Task: estimate the BEEF-vdW result for FePd₇ (Fm-3m, No. 225).
Answer: theoretical Eg 0.00 eV

Q: What does HSE06 hybrid DFT give for ordered Sc₀.₄In₀.₄Al₀.₂N (R3m, No. 160) (constrained to the Sc₂Ga₂AlN₅ lattice)?
A: The theoretical Eg is 3.05 eV.

Task: estimate the revPBE0 result for NaAlSi (P63/mmc).
Answer: theoretical Eg 1.43 eV
When NaAlSi (P4/nmm) is measured, the band gap is 0 eV (a metal, no gap).

Q: What does RS-DDH give for ordered InSBr₀.₅I₀.₅ (Cm, No. 8)?
A: The theoretical Eg is 3.19 eV.

Q: What does PBEsol+DMFT give for CsTlPdS2 (Cm)?
A: The theoretical Eg is 1.00 eV.

Q: What does HISS give for TlHBr (Immm, No. 71)?
A: The theoretical Eg is 3.59 eV.

Q: What does HSE06 hybrid DFT give for CaAl₂Te₄ (P4/nbm, No. 125) ((001) in-plane biaxial strain of +1%, no out-of-plane cell relaxation)?
A: The theoretical Eg is 2.00 eV.

Q: What does DFT (PBEsol) give for Zn4AsPN6 (Cm) (-1% biaxial strain in the (010) plane)?
A: The theoretical Eg is 2.11 eV.

Task: estimate the DD-RSH-CAM result for ordered Sn₀.₅Ge₀.₅O₂ (P2₁2₁2, No. 18).
Answer: theoretical Eg 4.72 eV

Q: What does PBEsol+DMFT give for MnTaGaC (P-3m1, No. 164)?
A: The theoretical Eg is 0.00 eV.

Task: estimate the HSE12s result for HfZr₂N (C2, No. 5).
Answer: theoretical Eg 0.00 eV

Q: What does r²SCANh+SOC give for ordered Cd₀.₂Zn₀.₈Se₀.₈Te₀.₂ (R3m, No. 160) (at 1 GPa)?
A: The theoretical Eg is 0.50 eV.

Task: estimate the HSE06 hybrid DFT result for orthorhombic-II HfO₂ (uniaxial [010] strain of -2%).
Answer: theoretical Eg 4.73 eV
Experiment gives unstrained HfO2 (monoclinic, P21/c) a band gap of 5.7 eV.

Task: estimate the sX-LDA result for CdBe₇S₅Se₃ (P3m1, No. 156).
Answer: theoretical Eg 2.37 eV

Task: estimate the evGW0@r²SCAN result for AgBO2 (C2/m).
Answer: theoretical Eg 4.01 eV

Task: estimate the HISS result for Ga₄NP₂Sb (P3m1, No. 156) (uniaxial [1-100] strain of +2%).
Answer: theoretical Eg 0.00 eV

Task: estimate the B3LYP result for RuGa₃ (P4₂/mnm, No. 136).
Answer: theoretical Eg 1.34 eV

Q: What does HSE06 hybrid DFT give for LaCeIr₂Ga₆ (Amm2, No. 38) (-1% biaxial strain parallel to (001))?
A: The theoretical Eg is 0.00 eV.

Task: estimate the HSE06 hybrid DFT result for PuCl₃ (P6₃/m, No. 176) (remark: doubtful).
Answer: theoretical Eg 0.00 eV

Task: estimate the HISS result for Ga₆AlP₃As₄ (R3m, No. 160).
Answer: theoretical Eg 2.13 eV

Q: What does r2SCAN meta-GGA give for K₃In₂Br₅ (I4/mmm, No. 139) (shear strain of +1.12% between the [110] and [001] directions)?
A: The theoretical Eg is 2.07 eV.

Task: estimate the HSEsol+SOC result for ZrTe₂ (R-3m, No. 166) (uniaxial [11-20] strain of -2.4%).
Answer: theoretical Eg 0.00 eV

Q: What does HSE06 hybrid DFT give for CaRh₂GaSi (I4mm, No. 107) (at 15 GPa)?
A: The theoretical Eg is 0.00 eV.

Task: estimate the r²SCAN50 result for Sn₂GeSSe₅ (P3m1, No. 156).
Answer: theoretical Eg 2.62 eV

Q: What does GW (G0W0 from r²SCAN) give for TiS₂ (C2/m, No. 12)?
A: The theoretical Eg is 0.83 eV.
In the lab, TiS2 (P-3m1) shows a band gap of 0.2 eV (approximate, degenerate semiconductor).

Task: estimate the HISS result for Nb5Mo3 (P4/mmm).
Answer: theoretical Eg 0.00 eV

Task: estimate the r2SCAN meta-GGA result for CdGa₂O₄ (Fd-3m, No. 227) (constrained to the ZnGa₂O₄ lattice).
Answer: theoretical Eg 2.94 eV
Measurements on unstrained CdGa2O4 (Fd-3m) find a band gap of 3.5 eV (powder, diffuse reflectance).

Task: estimate the HSE06 hybrid DFT result for CaNiGa₂ (Cmcm, No. 63) (constrained to the CaZnGa₂ lattice).
Answer: theoretical Eg 0.00 eV

Q: What does AM05 give for ordered KC₂N₂I₀.₅Br₀.₅ (C2/m, No. 12)?
A: The theoretical Eg is 4.47 eV.

Q: What does HSE06 hybrid DFT give for La2Ag3Cu (Cm)?
A: The theoretical Eg is 0.00 eV.

Task: estimate the DFT-LDA result for NaYOsH₆ (F-43m, No. 216) (at 8 GPa).
Answer: theoretical Eg 2.81 eV

Task: estimate the HSE12s result for ScW (P4/nmm, No. 129).
Answer: theoretical Eg 0.00 eV